At the AM05 level, filled skutterudite PrRu4P12 shows a formation energy of -0.75 eV per atom. In the lab, YGa2 (P6/mmm) shows a formation enthalpy of -204.3 kJ/mol (powder, high-temperature direct synthesis calorimetry). According to GGA-PBE, YGa2 in P6/mmm has a formation energy of -0.67 eV per atom. In the lab, MnTe2 (Pa-3) shows a formation enthalpy of -30 kcal/mol, or -0.434 eV/atom (298 K). At the DFT-LDA level, pyrite-type MnTe2 shows a formation energy of -0.08 eV per atom. According to BEEF-vdW, NaCeP2Se6 in P21/c has a formation energy of -0.78 eV per atom. As measured, CaAl2Si2O7(OH)2·H2O (Cmcm) has a formation enthalpy of -4846 kJ/mol for CaAl2Si2O7(OH)2(H2O) (lawsonite, 298 K). According to DFT-LDA, CaAl2Si2O7(OH)2·H2O in Cmcm has a formation energy of -2.72 eV per atom. At the LAK level, MnB4 in P2_1/c shows a formation energy of -0.10 eV per atom. At the r2SCAN+rVV10, corrected for spin-orbit coupling level, cubic perovskite BaSnO3 shows a formation energy of -2.55 eV per atom. In the lab, AgIO3 (Pca21) shows a formation enthalpy of -40.9 kcal/mol (298 K). According to revPBE+D3, AgIO3 in Pca21 has a formation energy of -0.21 eV per atom.